| formula | space group | case | functional | remark | result | lab value |
|---|---|---|---|---|---|---|
| Ge2Si | I-4m2, No. 119 | - | PBEsol | without LO-TO splitting | highest phonon wavenumber at q = 0 (without LO–TO splitting) 401 cm⁻¹ | - |
| ordered Al2Ge0.5Si0.5S5 | Pmn2_1, No. 31 | +1.6% biaxial strain parallel to (001) | PBE | - | average electron effective mass 0.32 mₑ | - |
| NiAgCu2 | P-3m1, No. 164 | - | WC | - | volume per atom 13 A^3/atom | - |
| Na2BaMgP2O8 | P-3, No. 147 | -0.75% biaxial strain parallel to (0001) | PBE | - | volume per atom 12 A^3/atom | unstrained Na2BaMgP2O8 (P-3): volume = 12.17 Å³/atom (diffraction) |
| LuScAl2O6 | I-42m, No. 121 | - | PBEsol | - | average electron effective mass 1.18 mₑ | - |
| cubic FeF3 | Pm-3m, No. 221 | -0.8% biaxial strain parallel to (001) | PET-OMat-S (machine-learned potential) | - | E_strained − E_unstrained 1.607 meV atom⁻¹; mean in-plane stress σ∥ (positive = tensile) -2.203 GPa | - |
| NbWAl10 | P312 | - | PBEsol | - | computed Eg 0.0 eV | - |
| ordered In0.5Ga0.5P | P3m1, No. 156 | at the lattice parameters of InGaAs2 | HSEsol | - | computed Eg 0.5 eV | In0.5Ga0.5P (phase not stated): band gap = 1.83 eV (p-type layer in tandem cell) |
| post-perovskite CaRhO3 | - | - | PBEsol | - | E_f -1.8 eV per atom | - |
| InSn | P6_3/mmc, No. 194 | - | PBE | - | density of states N(E) averaged over approximately EF ± 0.2 eV 0.525 states/eV per atom; mean Fermi speed 10.01 10⁵ m/s | - |
| YGa2N3 | Immm | - | PBE | doubtful | directionally averaged hole effective mass (harmonic mean) 0.299 mₑ | - |
| MnFeNi2 | Pmm2, No. 25 | [100] axis strained by -3.6%, remaining dimensions unchanged | SCAN | - | computed Eg 0.0 eV | - |
| NbSnMo2S8 | P-6m2, No. 187 | - | rVV10 | without LO-TO splitting | highest phonon wavenumber at q = 0 (without LO–TO splitting) 412 cm⁻¹ | - |
| Nb2CN | Pmc21 | at 4.5 GPa | LDA | - | density of states N(E) averaged over approximately EF ± 0.2 eV 0.620 states/eV per atom | - |
| Ge4SSe3 | Pm | +3.6% uniaxial strain along [100], other dimensions held | rVV10 | - | E_strained − E_unstrained 3.181 meV atom⁻¹; stress along the uniaxial loading direction (positive for tension) 1.108 GPa | - |
| ordered Mg0.5Cd0.25Zn0.25O | P4/mmm, No. 123 | - | LDA | - | wavenumber of the lowest-lying optical phonon at the Brillouin zone centre (negative if imaginary) 114.3 cm⁻¹ | - |
| rock-salt NbC | Fm-3m, No. 225 | - | AM05 | - | density of states N(E) averaged over approximately EF ± 0.2 eV 0.360 states/eV per atom; mean Fermi speed 8.214 10⁵ m/s | - |
| YSc2GaN4 | C2/m, No. 12 | - | PBEsol | - | wavenumber of the lowest-lying optical phonon at the Brillouin zone centre (negative if imaginary) -88.48 cm⁻¹ | - |
| ordered Sn0.2Ge0.8Te | Cm, No. 8 | uniaxial strain ε = -1.2% along [100] | PBEsol | - | E_strained − E_unstrained 0.585 meV atom⁻¹ | - |
| tungstenite (WS2) | P6_3/mmc, No. 194 | -1.5% biaxial strain parallel to (0001) | GFN1-xTB (tight binding) | - | volume per atom 17 A^3/atom | unstrained WS2 (P63/mmc): volume = 17.68 Å³/atom (diffraction) |
| β-Fe2PO5 | I4_1/amd, No. 141 | uniaxial strain ε = -0.5% along [110] | PET-OMat-S (machine-learned potential) | - | E_strained − E_unstrained 0.168 meV atom⁻¹; stress along the uniaxial loading direction (positive for tension) -0.894 GPa | - |
| Fe2TiO5 | Cmc2_1, No. 36 | uniaxial strain ε = -1.5% along [100] | revPBE | - | total magnetic moment per atom 0.0 μB/atom | - |
| ordered Ni2Si0.5Ge0.5 | P-6m2, No. 187 | - | PBE | doubtful: it includes the strain energy of another functional's geometry | E_f -0.4 eV per atom | - |
| Cu | Fm-3m, No. 225 | at p = 16 GPa | GFN1-xTB (tight binding) | - | volume per atom 12 A^3/atom | Cu (Fm-3m) at ambient pressure: volume = 11.81 Å³/atom (diffraction) |
| LaY3O6 | Cm, No. 8 | - | HSE06@PBE | - | computed minimum vertical band gap 6.046 eV | - |
| ordered InAl0.5Ga0.5O3 | R3, No. 146 | -1.2% biaxial strain parallel to (0001) | HSE06@PBE | - | computed minimum vertical band gap 3.721 eV | - |
| Pr2Ni12As7 | P-6 | - | PBE | - | unit-cell parameter a 9.400 Å; c 3.909 Å | - |
| Al4Sb3As | P-43m | - | PBEsol | - | directionally averaged hole effective mass (harmonic mean) 0.175 mₑ; isotropic shear modulus μ (Hill approximation) 30.76 GPa; E_VRH 78.30 GPa; stiffness matrix element C11 85.87 GPa; stiffness matrix element C12 43.21 GPa | - |
| Zn3GeO4 | Cm | on the lattice of Sn3GeO4 | LDA | doubtful: a control may not isolate what it is meant to, or may not be quite as described | density of states N(E) averaged over approximately EF ± 0.2 eV 0.131 states/eV per atom | - |
| YZrS2 | R-3m, No. 166 | - | SevenNet-0 (machine-learned potential) | - | volume per atom 19 A^3/atom | - |
| VHf2NbO8 | Cmm2, No. 35 | - | PBEsol | - | volume per atom 12 A^3/atom | - |
| Sr2HfSnO6 | P4/mbm, No. 127 | - | PBE | doubtful: it includes the strain energy of another functional's geometry | E_f -2.7 eV per atom | - |